Calculated properties

In2Ga2As3Sb (P3m1), under 2 GPa by r2SCAN (remark: without LO-TO splitting) -> highest phonon wavenumber at q = 0 (without LO–TO splitting) 259 1/cm
VBiO5 (vanadium bismuth oxide) (C2/c), +1.5% biaxial strain parallel to (001) by PBEsol (remark: without LO-TO splitting) -> highest phonon wavenumber at q = 0 (without LO–TO splitting) 876 1/cm
akimotoite (MgSiO3) (R-3), uniaxial [1-100] strain of -1.5% by r2SCAN (remark: without LO-TO splitting) -> highest phonon wavenumber at q = 0 (without LO–TO splitting) 807 1/cm; vs observed: unstrained MgSiO3 (R-3): highest zone-centre phonon = 802 cm⁻¹ (powder, 293 K, Raman spectroscopy)
RbNaCdF6 (P312) by PBEsol (remark: doubtful: a missing or small moment may come from starting with too little spin, or none; without LO-TO splitting) -> highest phonon wavenumber at q = 0 (without LO–TO splitting) 446 1/cm
GaAl2As2Bi (Cm) by PBEsol (remark: without LO-TO splitting) -> highest phonon wavenumber at q = 0 (without LO–TO splitting) 349 1/cm
Pb5S3Se2 (R-3m), under uniaxial strain of -4.5% in the [0001] direction, other dimensions fixed by SevenNet-l3i5 (machine-learned potential) (remark: without LO-TO splitting) -> highest phonon wavenumber at q = 0 (without LO–TO splitting) 232 1/cm
InGaAl2Sb3As (Cm) by PET-OMat-S (machine-learned potential) (remark: without LO-TO splitting) -> highest phonon wavenumber at q = 0 (without LO–TO splitting) 316 1/cm
Ga2AlSb2As (Imm2) by PBEsol (remark: without LO-TO splitting) -> highest phonon wavenumber at q = 0 (without LO–TO splitting) 325 1/cm
La2FeZnO6 (lanthanum iron zinc oxide) (R-3) by MACE-MPA-0 (machine-learned potential) (remark: without LO-TO splitting) -> highest phonon wavenumber at q = 0 (without LO–TO splitting) 438 1/cm
GaAl2As3 (gallium aluminum arsenide) (C222) by r2SCAN (remark: without LO-TO splitting) -> highest phonon wavenumber at q = 0 (without LO–TO splitting) 386 1/cm
Sb2O3 (P21/c) by rVV10 (remark: without LO-TO splitting) -> highest phonon wavenumber at q = 0 (without LO–TO splitting) 575 1/cm; vs observed: Sb2O3 (Pccn): highest zone-centre phonon = 683.3 cm⁻¹ (powder, Raman)
MgNbVO2F8 (Cm), under uniaxial strain of +3.6% in the [100] direction, other dimensions fixed by HSE06+D3(BJ) (remark: without LO-TO splitting) -> highest phonon wavenumber at q = 0 (without LO–TO splitting) 1177 1/cm